## O₇ThV₂ in R3̄m
r2SCAN+U results
volume: 23.0 Å³ per atom
experiment: O7ThV2 (Pna21): volume 14.23 Å³/atom (293 K, diffraction)

## LiS₆V₃ in P1̄
r2SCAN meta-GGA results
magnetic moment: 0.00 μB per atom

## FePd₂Rb₂Se₄ in Fmmm
r2SCAN+rVV10 results
magnetic moment: 0.00 μB per atom

## FeSi-type rhodium monogermanide
r2SCAN meta-GGA results
bulk modulus: 97 GPa

## tetragonal rutile vanadium(IV) oxide
r2SCAN meta-GGA results
largest atomic moment: 0.89 μB
magnetisation: 0.40 T
size of the spin polarisation at Fermi level: 100 %

## RbZn4P3 in P4/mmm
r2SCAN meta-GGA results
volume: 20.6 Å³ per atom
experiment: volume 20.74 Å³/atom (200 K, diffraction)

## BaCaO₆Tc₂ in I4/mcm
r2SCAN meta-GGA results
calculated band gap: 1.22 eV

## BaCdN₁₂ in I4̄2m
r2SCAN meta-GGA results
volume: 23.9 Å³ per atom

## AlCoNi₂ in P4/mmm
r2SCAN meta-GGA results
density: 7.53 g/cm³
energy above competing phases: 62 meV/atom
cohesive energy: 4.73 eV/atom
states at Fermi level: 0.58 per eV per atom

## half-Heusler PtSnZr
r2SCAN+rVV10 results
volume: 21.4 Å³ per atom

## CrF₇HfRb in Amm2
r2SCAN+U results
density: 4.88 g/cm³
energy above competing phases: 51 meV/atom

## S₃SiSn in P2₁/c
DFT (PBE) results
volume: 26.4 Å³ per atom